Calculated properties

| formula | space group | system | method | remark | result | expt. |
|---|---|---|---|---|---|---|
| RbMg2AsSe | I-4m2 | on the lattice of RbCd2AsSe | r2SCAN meta-GGA | doubtful | hole mass (harmonic mean over directions) 1.115 m_e | - |
| trigonal ZrSe2 (zirconium diselenide) | P-3m1, no. 164 | at 2 GPa | PBE+D3(BJ) | - | volume 23.0 Å³ per atom | - |
| 3R-silver cobalt oxide | - | - | DFT (PBE) | without LO-TO splitting | highest zone-center phonon 521 cm⁻¹ | - |
| trigonal MgZnO2 | P3m1, no. 156 | - | HSE06 hybrid DFT | - | calculated band gap 3.51 eV | MgZnO2 (alloy, P63mc): band gap 4.5 eV (film) |
| cubic ErNi4Ag | F-43m, no. 216 | - | r2SCAN meta-GGA | - | calculated band gap 0.00 eV | - |
| monoclinic Sn4Se5S3 | Cm, no. 8 | +2% biaxial strain in the (010) plane | DFT (PBEsol) | - | energy relative to the unstrained cell 4.728 meV/atom; mean in-plane stress, positive in tension 1.500 GPa | - |
| monoclinic TaAsO | C2/m, no. 12 | - | DFT (PBEsol) | - | formation energy -1.16 eV per atom | - |
| monoclinic MnNbGa2 | P21, no. 4 | on the lattice of MnNbSi2 | DFT (PBEsol) | - | density of states within about 0.2 eV of the Fermi level 0.723 states/eV per atom; spin polarisation near the Fermi level 7.31 %; largest spin moment on one atom 1.589 μB | - |
| PbFe2F8 | I422 | - | r2SCAN meta-GGA | - | magnetic moment 0.00 μB per atom | - |
| ZnCd3S4 | P-43m | - | WC | - | volume 23.5 Å³ per atom | - |
| hexagonal RuMoCN | P-6m2, no. 187 | - | LAK | - | density of states within about 0.2 eV of the Fermi level 0.693 states/eV per atom | - |
| Si3Sb4 | P63/m | -3% uniaxial strain along [1-100] | DFT (PBEsol) | doubtful | density of states within about 0.4 eV of the Fermi level 0.273 states/eV per atom | - |